Computed values

## YNiC₂ (Amm2, No. 38)
B3LYP results
Debye temperature: 582 K
expt.: YNiC2 (Cm): Debye temperature = 582 K (calorimetric, relaxation calorimetry)